Calculated properties

HfZrS<sub>4</sub> (I-4m2) by DFT-PBEsol => crystal density 4.828 g/cm3, average nearest-neighbor distance 2.510 Å, unit cell dimension a 5.024 Å, mean distance d<sub>avg</sub> of the 3 nearest atoms from the S site 2.518 Å
L12 Ni3Mn (Pm-3m) by DFT-PBEsol => crystal density 8.914 g/cm3, average nearest-neighbor distance 2.478 Å, unit cell dimension a 3.504 Å, mean distance d<sub>avg</sub> of the 12 nearest atoms from the Mn site 2.478 Å [observed: a = 3.58 Å (cP4)]
Ba2LaRuO6 (R-3) by DFT-r2SCAN => crystal density 6.467 g/cm3, average nearest-neighbor distance 2.165 Å, unit cell dimension a 6.083 Å, lattice parameter c 14.68 Å, mean distance d<sub>avg</sub> of the 6 nearest atoms from the Ba site 2.881 Å
Ti<sub>4</sub>CN<sub>2</sub> (I4/mmm) by DFT-r2SCAN => crystal density 4.973 g/cm3, average nearest-neighbor distance 2.082 Å, unit cell dimension a 4.239 Å, lattice parameter c 8.602 Å, average first-shell bond length around the Ti site 2.118 Å
rocksalt NbC by DFT (LDA) => crystal density 8.017 g/cm3, average nearest-neighbor distance 2.215 Å, unit cell dimension a 4.430 Å, mean distance d<sub>avg</sub> of the 6 nearest atoms from the C site 2.215 Å [observed: density = 7.8 g/cm³ (fcc, pyrolytic deposit), a = 4.461 Å (γ, fcc (rock-salt))]
CaF<sub>2</sub> (Pnma), at 2.5 GPa by DFT-PBEsol => crystal density 3.640 g/cm3, average nearest-neighbor distance 2.288 Å, d<sub>min</sub>(Ca–any atom) 2.262 Å [observed: CaF2 (fluorite, Fm-3m) at ambient pressure: density = 3.181 g/cm³ (298 K)]
Sr<sub>2</sub>MnRePb<sub>4</sub> (I-4m2) by DFT-PBE => crystal density 8.803 g/cm3, average nearest-neighbor distance 3.042 Å, unit cell dimension a 4.466 Å, lattice parameter c 23.55 Å, average first-shell bond length around the Pb site 3.246 Å
marcasite-type CoAs<sub>2</sub> by DFT-PBE => crystal density 7.350 g/cm3, average nearest-neighbor distance 2.354 Å, unit cell dimension a 5.116 Å, unit-cell parameter b 5.906 Å, lattice parameter c 3.122 Å, mean distance d<sub>avg</sub> of the 6 nearest atoms from the Co site 2.367 Å [observed: density = 7.2 g/cm³ (orthorhombic)]
ZrPtSi (Pnma) by DFT-PBE => crystal density 10.52 g/cm3, average nearest-neighbor distance 2.589 Å, unit cell dimension a 6.646 Å, unit-cell parameter b 3.928 Å, lattice parameter c 7.607 Å, mean distance d<sub>avg</sub> of the 15 nearest atoms from the Zr site 3.070 Å [observed: a = 6.597, b = 3.902, c = 7.54 Å (295 K, diffraction, on the paper's own axes)]
rock-salt SrO (Fm-3m), -2% uniaxial strain along [001] by DFT-PBEsol => crystal density 5.145 g/cm3, average nearest-neighbor distance 2.516 Å, minimum first-shell distance around O 2.516 Å, longest O–neighbour distance in the first coordination sphere 2.578 Å, mean lateral strain ε<sub>lat</sub> 0.430 % [observed: unstrained SrO (cubic, Fm-3m): density = 5.1 g/cm³ (298 K)]
HfTaO4 (P4/mmm) by DFT-PBEsol => crystal density 11.33 g/cm3, average nearest-neighbor distance 2.150 Å, unit cell dimension a 3.547 Å, lattice parameter c 4.933 Å, mean distance d<sub>avg</sub> of the 8 nearest atoms from the Ta site 2.146 Å
ZrSi<sub>5</sub>Ge<sub>6</sub> (Cm) by DFT-r2SCAN => crystal density 4.359 g/cm3, average nearest-neighbor distance 2.410 Å, unit cell dimension a 17.70 Å, unit-cell parameter b 3.945 Å, lattice parameter c 7.636 Å, lattice parameter β (conventional cell) 107.5 °
Ag2CoPb (Fm-3m) by DFT-PBE (remark: not the ground state) => crystal density 10.58 g/cm3, average nearest-neighbor distance 2.907 Å, unit cell dimension a 6.713 Å, mean distance d<sub>avg</sub> of the 8 nearest atoms from the Pb site 2.907 Å
HfGeO4 (Pmn21) by DFT-PBE => crystal density 7.772 g/cm3, average nearest-neighbor distance 1.960 Å, unit cell dimension a 3.099 Å, unit-cell parameter b 9.345 Å, lattice parameter c 4.650 Å, mean distance d<sub>avg</sub> of the 6 nearest atoms from the Hf site 2.075 Å
SrBaH4 (P4/mmm) by DFT-PBE => crystal density 3.337 g/cm3, average nearest-neighbor distance 2.612 Å, unit cell dimension a 4.303 Å, lattice parameter c 6.152 Å, mean distance d<sub>avg</sub> of the 8 nearest atoms from the Ba site 2.696 Å
Cd<sub>3</sub>HgTe<sub>4</sub> (P-43m), +2% biaxial strain in the (001) plane by DFT (LDA) => crystal density 6.472 g/cm3, average nearest-neighbor distance 2.795 Å, minimum first-shell distance around Te 2.793 Å, longest Te–neighbour distance in the first coordination sphere 2.807 Å, ε<sub>⊥</sub> (normal to the (001) plane) -2.816 %
B1 InN by DFT-PBEsol => crystal density 8.560 g/cm3, average nearest-neighbor distance 2.320 Å, unit cell dimension a 4.641 Å, mean distance d<sub>avg</sub> of the 6 nearest atoms from the In site 2.320 Å [observed: InN (P63mc): density = 6.88 g/cm³]
CaF2-type PtAl<sub>2</sub> by DFT-PBEsol => crystal density 8.071 g/cm3, average nearest-neighbor distance 2.553 Å, unit cell dimension a 5.896 Å, mean distance d<sub>avg</sub> of the 8 nearest atoms from the Pt site 2.553 Å [observed: density = 7.963 g/cm³ (X-ray), a = 5.922 Å (cubic)]
Sc<sub>4</sub>GaN<sub>5</sub> (C2/m) by DFT-PBEsol => crystal density 4.898 g/cm3, average nearest-neighbor distance 2.195 Å, unit cell dimension a 10.34 Å, unit-cell parameter b 3.131 Å, lattice parameter c 7.644 Å, lattice parameter β (conventional cell) 118.8 °
ZnGeS₂ (R-3m) by DFT-PBEsol => crystal density 4.820 g/cm3, average nearest-neighbor distance 2.564 Å, unit cell dimension a 3.686 Å, lattice parameter c 17.75 Å, mean distance d<sub>avg</sub> of the 6 nearest atoms from the S site 2.593 Å
Sr<sub>2</sub>ZrRuO<sub>6</sub> (P4/mmm), started as P4mm by DFT-PBE => crystal density 5.693 g/cm3, average nearest-neighbor distance 2.174 Å, unit cell dimension a 4.079 Å, lattice parameter c 8.127 Å, d<sub>min</sub>(Ru–any atom) 1.972 Å
Al<sub>4</sub>AsSb<sub>3</sub> (Amm2) by DFT-r2SCAN => crystal density 4.091 g/cm3, average nearest-neighbor distance 2.577 Å, unit cell dimension a 4.285 Å, unit-cell parameter b 8.572 Å, lattice parameter c 12.11 Å, mean distance d<sub>avg</sub> of the 4 nearest atoms from the Al site 2.625 Å
NbSnTe4 (P-3m1) by PBE+D3(BJ) => crystal density 7.253 g/cm3, average nearest-neighbor distance 2.884 Å, unit cell dimension a 3.819 Å, lattice parameter c 26.17 Å, mean distance d<sub>avg</sub> of the 6 nearest atoms from the Nb site 2.824 Å
RbAu (Pm-3m), +1.5% biaxial strain in the (001) plane by DFT-PBE => crystal density 6.224 g/cm3, average nearest-neighbor distance 3.658 Å, minimum first-shell distance around Au 3.658 Å, longest Au–neighbour distance in the first coordination sphere 3.658 Å, ε<sub>⊥</sub> (normal to the (001) plane) -0.960 % [observed: unstrained RbAu (CsCl type, Pm-3m): density = 6.78 g/cm³]
Ba<sub>3</sub>HfZrO<sub>7</sub> (I4mm) by DFT-PBEsol => crystal density 6.968 g/cm3, average nearest-neighbor distance 2.249 Å, unit cell dimension a 4.170 Å, lattice parameter c 21.76 Å, average first-shell bond length around the Ba site 2.906 Å
NaLiSb<sub>2</sub>Se<sub>4</sub> (Cm) by DFT-PBEsol => crystal density 5.035 g/cm3, average nearest-neighbor distance 2.646 Å, unit cell dimension a 5.770 Å, unit-cell parameter b 5.735 Å, lattice parameter c 11.75 Å, lattice parameter β (conventional cell) 91.79 °
calcite-type FeBO<sub>3</sub> (R-3c), spins alternating (0001) planes by DFT-r2SCAN => crystal density 4.269 g/cm3, average nearest-neighbor distance 1.509 Å [observed: FeBO3 (trigonal, R-3c): density = 4.28 g/cm³ (298 K, X-ray density)]
MoTiN<sub>2</sub> (P-6m2) by DFT-PBE => crystal density 7.263 g/cm3, average nearest-neighbor distance 2.147 Å, unit cell dimension a 2.895 Å, lattice parameter c 5.411 Å, mean distance d<sub>avg</sub> of the 6 nearest atoms from the Ti site 2.157 Å
cubic spinel Ge<sub>3</sub>N<sub>4</sub>, -1.5% biaxial strain in the (001) plane by DFT-PBEsol => crystal density 6.638 g/cm3, average nearest-neighbor distance 1.910 Å, minimum first-shell distance around N 1.885 Å, longest N–neighbour distance in the first coordination sphere 2.007 Å, ε<sub>⊥</sub> (normal to the (001) plane) 1.298 % [observed: unstrained Ge3N4 (γ, spinel, Fd-3m): density = 6.57 g/cm³]
cubic Laves phase LaAl2 (Fd-3m) by DFT-PBEsol => crystal density 4.892 g/cm3, average nearest-neighbor distance 3.014 Å, unit cell dimension a 8.061 Å, mean distance d<sub>avg</sub> of the 16 nearest atoms from the La site 3.379 Å [observed: density = 4.74 g/cm³ (X-ray density), a = 8.18 Å (C15 (Cu2Mg type), diffraction)]
La<sub>3</sub>InSi (Pm-3m) by DFT-PBE => crystal density 5.024 g/cm3, average nearest-neighbor distance 3.085 Å, unit cell dimension a 5.698 Å, mean distance d<sub>avg</sub> of the 6 nearest atoms from the Si site 2.849 Å
Nb2CrN3 (P-6m2) by DFT-PBEsol => crystal density 7.978 g/cm3, average nearest-neighbor distance 2.122 Å, unit cell dimension a 2.914 Å, lattice parameter c 15.84 Å, mean distance d<sub>avg</sub> of the 6 nearest atoms from the Cr site 2.075 Å